compound	symmetry	case	method	remark	result	expt.
C1b MnNiSb	-	-	DFT-LDA	-	compressional wave velocity v_p 5.17 km/s; shear sound velocity 2.65 km/s; Debye temperature 351 K	Debye temperature = 312 K (bulk, from wave vector dependent scattering, inelastic neutron scattering)
orthorhombic VIr	-	-	r2SCAN-L	-	V spin moment 0.00 μB	-
zinc-blende BeSe	F-43m	on the r2SCAN structure	DD-r2SCANH with spin-orbit coupling	-	calculated smallest direct gap 5.92 eV	smallest direct gap = 5.5 eV (zincblende, direct gap at zone centre)
hexagonal Gd5Si3	P6_3/mcm	-	RPBE	-	Gd spin moment 7.20 μB	-
cubic CeB6 (cerium hexaboride)	Pm-3m	-	optB86b-vdW	-	volume per atom 9.9 Å3/atom	volume = 10.16 Å³/atom (338 K, diffraction)
scheelite-type strontium molybdate(VI)	-	-	r2SCANh	-	Debye temperature 380 K	Debye temperature = 252 K (scheelite, from elastic constants)
orthorhombic PbB4O7 (lead tetraborate)	Pmn2_1	-	r2SCAN+D3	-	E_form -2.45 eV per atom	formation enthalpy = -2858 kJ/mol (298 K)
orthorhombic PrScO3 (praseodymium scandium oxide)	Pnma	-	DFT (PBEsol)	-	volume per atom 12.9 Å3/atom	volume = 13.01 Å³/atom (298 K, diffraction)
AlSb (aluminium antimonide)	-	-	rVV10	-	E_form -0.18 eV per atom	formation enthalpy = -50.2 kJ/mol (zincblende, 300 K)
NaFeO2	Pna21	-	PBE+D3	in its own antiferromagnetic order	magnetic moment per atom 0.00 μ_B/atom	NaFeO2 (R-3m): saturation moment per atom = 1.25 μB (in a saturating field, pulsed-field magnetization to 25 T)
orthorhombic Cs2CrO4 (caesium chromate)	Pnma	-	PBE+D3	-	E_form -2.09 eV per atom	formation enthalpy = -341.45 kcal/mol (298.15 K, solution calorimetry)
tetragonal gamma-lithium metaaluminate	-	-	PBE0	-	E_form -2.85 eV per atom	formation enthalpy = -1190 kJ/mol, or -3.08 eV/atom (298 K, Kubaschewski's thermochemical tables)
orthorhombic KV2O4(IO3)3	Ima2	-	AM05	-	lattice parameter along the a axis 13.788 Å; lattice constant b 10.368 Å; unit-cell parameter c 8.024 Å	a = 14.136, b = 10.201, c = 8.064 Å (293 K, diffraction, on the paper's own axes)
CsGeI3	R3m	-	BLYP	it relaxed far from the starting structure	lattice parameter along the a axis 8.781 Å; unit-cell parameter c 12.987 Å	a = 8.358, c = 10.61 Å (293 K, diffraction)
defect chalcopyrite mercury selenogallate	I-4	based on the r²SCAN-rVV10 crystal structure	QSGW	-	calculated band gap E_g 2.48 eV	band gap = 1.95 eV (defect chalcopyrite, 298 K)
C15 HfCo2	Fd-3m	-	rVV10	-	E_form -0.37 eV per atom	formation enthalpy = -118.2 kJ/mol (298 K, direct synthesis calorimetry)